Computed values

We ran DFT (PBEsol) on Pb3SnCd2Te6 (space group P-3m1) and found that its volume is 30.8 Å^3/atom.
We ran DFT (PBEsol) on Ca6Mg2N (space group Fm-3m) and found that its volume is 29.5 Å^3/atom.
When Ba2Ag4CuGe3 (space group P-4m2) (+0.5% biaxial strain in the (001) plane) is calculated with DFT (PBEsol), the volume is 22.0 Å^3/atom.
When ZnHg3S4 (space group P-43m) is calculated with DFT (PBEsol), the volume is 23.8 Å^3/atom.
When Ac2La4O8IBr (space group I4/mmm) is calculated with DFT (r2SCAN), the volume is 21.3 Å^3/atom.
When Ba4AgAuO6 (space group Cmcm) is calculated with DFT (PBEsol), the volume is 17.8 Å^3/atom. Experimentally, Ba4AgAuO6 (Cmcm) has a volume of 18.22 Å³/atom (diffraction).
When InAl4BAs6 (space group P3m1) is calculated with OFR2, the volume is 22.1 Å^3/atom.
We ran DFT (PBEsol) on MgC4O4 (space group I41/amd) and found that its volume is 11.3 Å^3/atom.
We ran DFT (PBEsol) on Au2CuSn4 (space group C2/m) (at 2 GPa) and found that its volume is 21.5 Å^3/atom.
When CdSn4Se5 (space group I4/m) (-1.5% biaxial strain in the (001) plane) is calculated with rMS-RPBEl (remark: doubtful: the cells may differ in a second way, such as a distortion that only some of them made, so their differences needn't come from the stated change), the volume is 26.4 Å^3/atom.
We ran PET-OMat-S (machine-learned potential) on NpGa3 (space group P4/mmm) (+2.25% uniaxial strain along [110]) (remark: not the ground state) and found that its volume is 19.7 Å^3/atom.
We ran DFT (LDA) on InAlTe2 (space group I4/mcm) and found that its volume is 28.5 Å^3/atom.
We ran DFT (PBEsol) on RhIn3 (space group P4_2/mnm) (at 2 GPa) and found that its volume is 21.2 Å^3/atom.
We ran DFT (PBEsol) on HfNi4Zn (space group F-43m) and found that its volume is 12.3 Å^3/atom.
We ran DFT (PBEsol) on Pd6NiAg (space group P4/mmm) (-0.5% uniaxial strain along [001]) and found that its volume is 14.3 Å^3/atom.
When Ta2Pb (space group I4/mmm) is calculated with PET-OMat-S (machine-learned potential), the volume is 20.2 Å^3/atom.
When OsNiF6 (space group R-3) is calculated with MS-PBEl, the volume is 13.4 Å^3/atom.
When L12 AgCu3 is calculated with optB86b-vdW, the volume is 13.1 Å^3/atom.
We ran HISS on Mo2TiVO8 (space group Cmmm) (remark: not the ground state) and found that its volume is 10.4 Å^3/atom.
We ran mBEEF on LiIr2AuO6 (space group R3) and found that its volume is 10.7 Å^3/atom.
When Mg3Be2Se4Te (space group R3m) is calculated with DFT (PBEsol), the volume is 23.4 Å^3/atom.
We ran DFT (PBEsol) on A-type dicerium trioxide and found that its volume is 14.8 Å^3/atom. Experiment gives Ce2O3 (P321) a volume of 15.80 Å³/atom (diffraction).
We ran r²SCAN+rVV10 on WMoS4 (space group P-6m2) and found that its volume is 18.1 Å^3/atom.
When rock-salt InN (space group Fm-3m) is calculated with r²SCAN+SOC, the volume is 12.7 Å^3/atom. In experiments on InN (P63mc), the volume is 15.39 Å³/atom (diffraction).
When MoRu2 (space group C2/m) (+3% uniaxial strain along [100]) is calculated with DFT (r2SCAN), the volume is 14.4 Å^3/atom.
We ran DFT (r2SCAN) on RuCoIr6 (space group P4/mmm) (at 10 GPa) and found that its volume is 13.4 Å^3/atom.
We ran TPSS on BaPb3S4 (space group Cmmm) and found that its volume is 28.2 Å^3/atom.
When Ge7Si (space group P-4m2) is calculated with DFT (r2SCAN), the volume is 22.4 Å^3/atom.
When HfNi6Sb (space group P4/mmm) is calculated with DFT (r2SCAN), the volume is 12.6 Å^3/atom.
We ran DFT (r2SCAN) on Ag2HgSnSTe3 (space group Cm) (+0.8% biaxial strain in the (010) plane) and found that its volume is 31.6 Å^3/atom.
When Fe6ZnGe (space group P4/mmm) is calculated with MACE-MPA-0 (machine-learned potential), the volume is 12.2 Å^3/atom.
We ran PET-OMat-S (machine-learned potential) on TaCu (space group Pm-3m) and found that its volume is 15.1 Å^3/atom.